* KFeZrF7 (Cmcm): DFT (r2SCAN) largest spin moment on one atom 3.730 μB
* gaspéite (NiCO$_3$): DFT (LDA) largest spin moment on one atom 1.457 μB [experiment: ordered moment 1.9 μB (for Ni, at 4.5 K, by neutron diffraction, on a powder)]